CaF₆MgRb₂ (space group Fm3̄m) was studied in DFT (PBEsol), where its relative permittivity εr (electronic contribution, averaged over directions) equals 2.181, its zero-frequency electronic refractive index (directional average) equals 1.477 and its birefringence Δn (ne − no) equals 0.000.
Within r2SCAN meta-GGA, a neutral vacant O site (next to 1 Ge, 1 Si and 1 Sn) in ordered Sn₀.₂₅Ge₀.₅Si₀.₂₅O₂ (space group P2) (24-site supercell) is found to have a mean radial displacement of the defect's first coordination shell (positive outward) of -0.089 angstrom and a maximum host-atom displacement Δr_max of 0.520 angstrom.
Within r²SCAN+rVV10+SOC, S₂Se₂SnZr (space group P2/m) (remark: doubtful: it includes the strain energy of another functional's geometry) is found to have a heat of formation of -1.06 eV atom⁻¹.
Sb substituting for Pb in a sheet of PbBr2 (25% Sb) was studied in HSE06 hybrid DFT, where its EA equals 4.55 eV.
Within HSE06@PBE, a freestanding sheet of GeP (germanium monophosphide) is found to have an EA of 3.69 eV.
Within PET-OMat-S (machine-learned potential), a neutral In-on-Al antisite in In3AlN4 (space group P3m1) (32-atom cell, from the pure elements) is found to have a defect formation energy of 2.16 eV.
Li2CdSnS4 (space group Pmn21) was studied in DFT (PBE), where its lattice constant a equals 8.054 angstrom, its unit cell dimension b equals 7.048 angstrom and its cell parameter along the c axis equals 6.592 angstrom. In experiments on it, a = 7.955, b = 6.968, c = 6.489 Å (296 K, diffraction, on the paper's own axes).
A neutral In interstitial in AsIn₃Sb₂ (space group P3̄m1) (relative to the pure elements, supercell of 24 atoms) was studied in PET-OMAD-S (machine-learned potential), where its defect formation energy equals 0.75 eV.
Within PBE+D4, ordered CdSe₀.₇₅S₀.₂₅ (space group P4̄3m) is found to have an atomic volume of 28.1 Å³ per atom.
Bi incorporated on the Sn sublattice in CdSnP₂ (cadmium tin diphosphide) (space group R3m) (substituted fraction x = 1/7) was studied in DFT (PBE) (remark: doubtful), where its density of electronic states g(E) within roughly 0.4 eV on either side of the Fermi level equals 0.191 states/eV per atom.
Within r²SCAN+D3(BJ)-ATM, SiO2 (space group P1) is found to have an ε(0) of 3.3. Measurements on SiO2 (phase not stated) find a static permittivity of 3.9.
ordered GaP₀.₅Sb₀.₂₅As₀.₂₅ (space group I4̄) was studied in DFT (PBEsol), where its atomic volume equals 22.6 Å³ per atom.
In3AlGa2As3Sb3 (space group P31m) was studied in DFT (PBE), where its calculated bandgap energy equals 0.00 eV.
The (11-20) surface of LiInTe2 (space group P3m1) (9.2 Å film) was studied in DFT (PBE), where its γ_surf equals 0.18 J m-2.
K₆S₄Zn (space group P6₃mc) was studied in HSE06 hybrid DFT, where its calculated largest Eg near the Fermi energy equals 3.077 eV and its calculated HOMO-LUMO energy gap ΔEHL equals 3.077 eV.
GeSb₂SnTe₅ (010) (space group Cm) (9.3 Å thick) was studied in PET-OMat-S (machine-learned potential), where its γ_surf equals 0.14 J m-2.
Within PBE+D3(BJ), P incorporated on the Se sublattice in PtSeTe (space group P3m1) (25% P doping) is found to have a density of electronic states g(E) within roughly 0.4 eV on either side of the Fermi level of 0.293 states/eV per atom.
Within DFT (PBEsol), a neutral vacant Mg site (next to 10 Cu and 2 Mg) in Cu₅Mg₃ (space group C222) (32-site supercell) is found to have a mean radial displacement of the defect's first coordination shell (positive outward) of -0.102 angstrom and a maximum host-atom displacement Δr_max of 0.762 angstrom.
P incorporated on the N sublattice in CNTi₂ (space group R3̄m) (14.3% P doping) was studied in r2SCAN meta-GGA, where its density of electronic states g(E) within roughly 0.4 eV on either side of the Fermi level equals 0.318 states/eV per atom.
Bi substituting for Te in MoSeTe (space group P-6m2) (1 in 8) was studied in r²SCAN+D3(BJ), where its lattice constant a equals 3.399 angstrom, its cell parameter along the c axis equals 13.70 angstrom, its average distance from the dopant site to its 3 nearest neighbors equals 2.863 angstrom and its relative change in mean atomic volume equals 0.067 %.
C54 titanium disilicide (space group Fddd) was studied in MACE-MPA-0 (machine-learned potential), where its atomic volume equals 14.0 Å³ per atom. In the lab, it shows a volume of 14.14 Å³/atom (diffraction).
Within MACE-MPA-0 (machine-learned potential), Al₃Ga₂InP₆ (space group P31m) is found to have a heat of formation of -0.48 eV atom⁻¹.
ordered Ba₁.₅Sr₀.₅Bi (100) (space group Immm) (8.0 Å thick) was studied in DFT (PBEsol), where its γ_surf equals 0.61 J m-2.
Within HSE06@PBE, Ga₂InN₃ (space group Cmc2₁) is found to have a calculated bandgap energy of 2.15 eV.